Simulation summary

PtSnS2Se2 [#10], 2D slab, 2 layers thick / r²SCAN+rVV10 / electron affinity 4.85 eV
ZnMg2O3 [#164], Au_Zn, sublattice concentration 1/4 / PET-OMat-S (machine-learned potential) / ΔE_sub 4.52 eV
PdPtSe4 [#14], Vac_Pd (q = 0), 24-atom supercell / mBJ / calculated width of the largest electronic gap close to EF 0.288 eV / calculated energy separation between the highest filled and lowest empty states 0.000 eV
wurtzite AlN / PBE / static relative permittivity 8.7; vs experiment: static permittivity = 8.5 (2H)
Zn3MgO4 [#6], Vac_Zn (q = 0) (site 1 of 3), 32-atom supercell / PBE / average nearest-neighbor outward relaxation at the defect site 0.235 Å / maximum host-atom displacement 0.318 Å
Zn4S3Se [P3m1], neutral S vacancy (site 2 of 3), 32-atom cell, from the pure elements / PBEsol / energy of formation 3.75 eV
rock-salt BaO [Fm-3m], (110) surface, 5.9 Å film / PBEsol / average nearest-neighbor distance 2.664 Å / distance between the top and bottom atomic planes of the slab 3.719 Å / minimum distance between any two atoms 2.629 Å
zinc blende GaP(110), 9.6 Å thick film / r²SCAN / electron affinity 4.36 eV; vs experiment: electron affinity = 3.74 eV ((110) face, photoemission ionisation energy less the band gap)
In3PAs2(11-20) [#156], 4.3 Å thick film / AM05 / valence band maximum below the vacuum level 5.15 eV
tetragonal zircon VBiO4(110) [#141], 10.3 Å thick film / PW91 / valence band maximum below the vacuum level 7.61 eV
PbCdSSe [R3m], (11-20) surface, 6.0 Å film / PBEsol / valence band maximum below the vacuum level 5.01 eV
SnCdAs2(11-20) [#166], 4.0 Å thick film / LDA / electron affinity 4.23 eV; vs experiment: SnCdAs2 (I-42d): electron affinity = 4.9 eV